First-principles data

At the PBEsol+DMFT level, ScCr$_4$C$_4$ (space group I4/m) shows a maximum dynamically screened moment of a d shell in the paramagnetic state of 0.235 μB, a largest instantaneous d-shell magnetic moment of 1.860 μB and a quasiparticle mass enhancement of 1.243.

At the rVV10 level, Ti2ZrMoTe8 (space group P2/m) (remark: without LO-TO splitting) shows a highest-frequency Γ mode without LO–TO splitting of 250 cm⁻¹.

At the PBEsol level, In4AlN4Sb (space group R3m) (-1% biaxial strain in the (0001) plane) shows a volume per atom of 17 Å³ per atom.

According to LDA, Fe7Ni3 (space group C2/m) has a density of states within about 0.2 eV of the Fermi energy of 1.618 states/eV per atom, a spin polarisation near the Fermi level of 13.80 % and a maximum spin magnetic moment on a single atom of 1.989 μB.

According to HSE06, In$_5$P$_3$Sb$_2$ (space group Imm2) (biaxially strained by +4.5% in the (001) plane, cell otherwise fixed) has a theoretical band gap of 0.0 eV.

At the PBEsol level, HfV$_3$O$_6$ (space group R$\bar{3}$) (biaxially strained by -2.4% in the (0001) plane) shows a volume per atom of 11 Å³ per atom.

According to LDA, MgGa2 (space group I4/mmm) (remark: doubtful) has an average electron speed at the Fermi level of 11.15 10⁵ m/s.

According to r2SCAN, Fe$_2$Rh$_5$Pd (space group I4/mmm) has a density of 11.16 g/cm3, a mean nearest-neighbour (NN) spacing of 2.675 Å, a unit cell dimension a of 5.385 Å, a unit cell dimension c of 7.518 Å and an average distance from the Pd site to its 12 nearest neighbors of 2.681 Å.

At the PBEsol level, HgAl$_2$Te$_4$ (space group P$\bar{4}$2m) shows a heat of formation of -0.3 eV/atom.

As measured, SnS (Pnma) has a band gap of 1.06 eV (single crystal, XPS and inverse photoemission). At the LC-ωPBE level, herzenbergite (tin monosulfide) shows a theoretical band gap of 5.4 eV.

At the SCAN level, Hf5Sb4 (space group I4/m) shows a density of states within about 0.2 eV of the Fermi energy of 0.816 states/eV per atom.

At the PBEsol level, In$_6$AlAs$_6$Sb (space group R3m) shows a heat of formation of -0.2 eV/atom.

Experiment gives BaYCuTe3 (Cmcm) a = 4.401, b = 14.706, c = 11.287 Å (diffraction, on the paper's own axes). At the r2SCAN level, BaYCuTe3 (space group Cmcm) shows a unit cell dimension a of 4.437 Å, a lattice parameter b of 14.93 Å, a unit cell dimension c of 11.43 Å, a density of 5.901 g/cm3 and a mean nearest-neighbour (NN) spacing of 2.858 Å.

At the PBEsol level, η-AuSn$_4$ (space group Ccce) (+6.75% shear, axes [100] and [010]) shows a density of states within about 0.2 eV of the Fermi energy of 0.430 states/eV per atom and a shear stress τ of 0.631 GPa.

According to PBEsol, a 2D form of lead(II) iodide (under an in-plane biaxial strain of -1%) has an electron band mass of 0.25 m_0.

According to rev-vdW-DF2, Ga$_2$SeS (space group P2$_1$/m) has a bulk modulus B of 31 GPa.

At the r2SCAN level, VMnFeIn (space group F$\bar{4}$3m) (remark: doubtful) shows a heat of formation of 0.0 eV/atom.

According to LDA, IrAuF$_6$ (space group R$\bar{3}$) has a maximum spin magnetic moment on a single atom of 0.000 μB.

At the PBEsol level, lanthanum yttrium oxide (space group P$\bar{6}$m2) (biaxially strained by +1.6% in the (0001) plane, cell otherwise fixed) shows a direction-averaged hole mass m$_h$ (harmonic mean) of 1.617 m_0, an energy relative to the unstrained structure of 6.921 meV/atom and an average of the two in-plane principal stresses (tension taken as positive) of 3.444 GPa.

At the PBEsol level, LiYCu$_4$ (space group F$\bar{4}$3m) shows a bulk modulus B of 97 GPa.

According to PBEsol, BaLuCuS$_2$Se (space group Cmcm) has a direction-averaged hole mass m$_h$ (harmonic mean) of 0.511 m_0.

According to rev-vdW-DF2, BiNS$_2$F$_6$ (space group Cmmm) has a heat of formation of -1.3 eV/atom.

In experiments on unstrained Y2O3 (Ia-3), the band gap is 5.6 eV (approximate value). At the TM level, A-type yttria (ε_[1$\bar{1}$00] = -3.6%, uniaxial) shows a theoretical band gap of 4.2 eV.

At the HSE06 level, V3GaC2 (space group P63/mmc) shows a theoretical band gap of 0.0 eV.

According to HSE06, NbRhCoCu (space group F$\bar{4}$3m) (remark: without LO-TO splitting) has a highest-frequency Γ mode without LO–TO splitting of 232 cm⁻¹.

At the r2SCAN level, Sc5FePd4 (space group P4/mmm) shows a heat of formation of -0.7 eV/atom.

According to LDA, Y4Zn3Ga (space group R-3m) has a density of states within about 0.2 eV of the Fermi energy of 0.968 states/eV per atom.

According to PBEsol, Fe5Co6In (space group Immm) has a density of states within about 0.4 eV of the Fermi energy of 0.826 states/eV per atom, a spin polarisation near the Fermi level of -58.38 % and a maximum spin magnetic moment on a single atom of 2.803 μB.

At the vdW-DF3-opt1 level, KNaBeGeI$_6$ (space group R3) shows a theoretical band gap of 2.9 eV.

At the r2SCAN level, ScRh4In3 (space group Pmmm) (-1.5% uniaxial strain along [010]) shows a volume per atom of 16 Å³ per atom.

According to r2SCAN, AlCrRh$_4$Ga$_2$ (space group P4/mmm) (external pressure of 3 GPa) has a volume per atom of 13 Å³ per atom.

According to PET-OMat-S (machine-learned potential), Ca8Rh (space group Fm-3m) has a heat of formation of -0.1 eV/atom.